crystal  space group  case  functional  remark  calculated smallest direct gap [eV]  experiment
ordered Sb0.5P0.5As2Ga2  Cm  -  HSE06@PBE  doubtful  1.026  -
CdZnS2  Cm  -  PBE0@PBE  -  3.233  -
ordered Ge0.2Si0.8C  Cm  cell parameters taken from SnSi4C5  GFN1-xTB (tight binding)  -  2.550  -
2H-WSe2  P63/mmc  -  GW (G0W0@LDA)  doubtful  3.057  smallest direct gap = 1.69 eV (0 K, reflectance of the A exciton)
Pb2SnTiO6  Amm2  -0.5% (001) biaxial strain  GGA-PBE  -  2.230  -
ordered Sc0.75Al0.25N  C2/m  (001) biaxial strain, ε_∥ = -2.4%, ε_⊥ = 0  HSE  -  2.518  -
lithium niobite (LiNbO2)  -  (11-20) biaxial strain, ε_∥ = +1%, ε_⊥ = 0  HSE06@PBE  -  2.326  -
wurtzite Si0.5Ge0.5  -  -  GW (G0W0@PBE)  -  0.797  -
Al3P2Sb  P3m1  -  GGA-PBE  -  0.756  -
In2GaAlO6  Cm  +0.75% uniaxial strain along [010]  DFT-LDA  -  1.996  -
SnPtSe4  -  sheet, +1.5% biaxial strain in its plane  PW91  -  1.244  -
Al3P2As  Imm2  +2% uniaxial deformation along [001], cell otherwise fixed  HSE06@PBE  -  2.304  -